Simulation summary

BNbO4 (F-43m), P substituting for O, 1 in 16; hybrid DFT (HSE06) (remark: doubtful: it includes the strain energy of another functional's geometry); substitution energy E_sub 6.19 eV
NaLiSeO4 (I-4, No. 82), N replacing O (N_O), 25% N; DFT (PBEsol); total magnetization of the cell 1 μB; highest spin moment of any atom 0.532 μB
Sc2S3 (Fddd, No. 70); hybrid DFT (HSE06); calculated largest gap near EF 1.988 eV; calculated ε(lowest unoccupied) − ε(highest occupied) 1.988 eV; vs measured: band gap 2.8 eV
BaCuMnSe3 (Cmcm), (110) surface, 7.6 Å film; DFT (PBEsol); work function Φ 4.00 eV
MgZr2As2(101) surface (P4/mbm, No. 127), 12.8 Å film; PET-OMAD-S (machine-learned potential); surface formation energy 1.65 J/m^2
Ti4Pd4Au3(101) surface (I4/mmm, No. 139), 9.9 Å film; DFT (r2SCAN); surface formation energy 2.20 J/m^2
Fe2Pt2PdNi (Cm), (010) surface, 5.7 Å film; DFT (PBEsol); average DOS within approximately ±0.2 eV of the Fermi level 1.053 states/eV per atom; spin polarization around the Fermi energy -53.55 %; highest spin moment of any atom 3.291 μB
Mg2Pb3S4Se (R-3m), (11-20) surface, 8.0 Å film; hybrid DFT (HSE06); average nearest-neighbor distance 2.571 angstrom; slab thickness d between the centres of the outermost atoms 6.773 angstrom; shortest interatomic distance 2.434 angstrom
Sr2ZrGeO6 (Fm-3m, No. 225), Al replacing Ge (Al_Ge), 1 in 4; DFT (PBEsol); substitution energy E_sub -1.37 eV
ilmenite-type CaSnO3, Ru replacing Sn (Ru_Sn), 1 in 8; DFT (r2SCAN) (remark: doubtful); highest spin moment of any atom 1.337 μB
Si6CGe5 (C222, No. 21), neutral O in an interstitial position (O_i), 24-atom cell, from the pure elements; hybrid DFT (HSE06) (remark: doubtful: it includes the strain energy of another functional's geometry); defect formation energy -1.94 eV
stephanite (Ag5SbS4), Pb replacing Sb (Pb_Sb), 1 in 4; hybrid DFT (HSE06); calculated largest gap near EF 1.397 eV; vs measured: undoped Ag5SbS4 (stephanite, Cmc21): band gap 1.62 eV (powder, diffuse reflectance spectroscopy)
Hf2ZrSnSe8 (P3m1, No. 156), Bi replacing Sn (Bi_Sn), 1 in 4; rVV10 (remark: doubtful: the moment doesn't fit the electron count, so bands are partly filled on this k-mesh); total magnetization of the cell 0.507 μB; highest spin moment of any atom 0.047 μB
LaSb2O4I (P4/mmm); hybrid DFT (HSE06); calculated band gap 1.25 eV
AlTaS4 (P2/m, No. 10); HSE06+D3(BJ); calculated band gap 0.56 eV
WCo5 (P-62m), (10-10) surface, 11.3 Å film; DFT (PBEsol); average DOS within approximately ±0.2 eV of the Fermi level 1.267 states/eV per atom; spin polarization around the Fermi energy -38.74 %; highest spin moment of any atom 1.449 μB